DFT results

Q: What does WC give for tetragonal Ti$_3$Fe$_4$Ga (P4/mmm) (+4.5% (001) biaxial strain)?
A: The density of states within about 0.2 eV of the Fermi level is 0.795 states/eV per atom, the energy relative to the unstrained cell is 57.68 meV/atom and the mean in-plane stress, positive in tension is 16.27 GPa.

Q: What does r2SCAN+D3(BJ) give for triclinic C$_{10}$H$_{20}$MgO$_{12}$ (P$\bar{1}$) (pressure: 1.5 GPa)?
A: The longest distance from H to its first shell of neighbours is 1.094 Å and the change in volume is -5.856 %.

Q: What does GW (G0W0 from r2SCAN) give for orthorhombic SrSn$_3$Ti$_4$O$_{12}$ (Amm2) (pressure: 8 GPa)?
A: The calculated band gap is 2.44 eV.

Q: What does PET-OMat-S (machine-learned potential) give for trigonal Ni$_2$AgSn$_2$ (P3m1)?
A: The elastic constant C44 is 40.44 GPa, the Poisson's ratio (Hill average) is 0.334, the longitudinal speed of sound in a polycrystal is 4.260 km/s, the transverse speed of sound in a polycrystal is 2.125 km/s and the elastic Debye temperature is 274.0 K.

Task: estimate the rMS-RPBEl result for trigonal Rb$_2$NaCoH$_6$ (P$\bar{3}$m1).
Answer: median energy of the optical transitions 7.103 eV

Task: estimate the GW (G0W0 from HSE06) result for triclinic Na$_4$AlGa$_3$O$_8$ (P1) (lattice parameters set to Cu$_4$AlGa$_3$O$_8$ values).
Answer: calculated band gap 6.78 eV

Q: What does DFT-r2SCAN give for tetragonal RuAl$_2$ (I4/mmm) (uniaxially strained by +1% along [001])?
A: The lattice constant a is 3.113 Å, the lattice constant c is 8.523 Å, the density is 6.233 g/cm³, the mean distance to the nearest neighbour is 2.583 Å, the shortest distance from Al to its first shell of neighbours is 2.583 Å and the longest distance from Al to its first shell of neighbours is 3.113 Å.
When unstrained RuAl2 (Fddd) is measured, the density is 6.206 g/cm³ (X-ray).

Q: What does BEEF-vdW give for Ti3NiS6 (R-3)?
A: The volume is 17.2 Å³ per atom.
When it is measured, the volume is 16.95 Å³/atom (diffraction).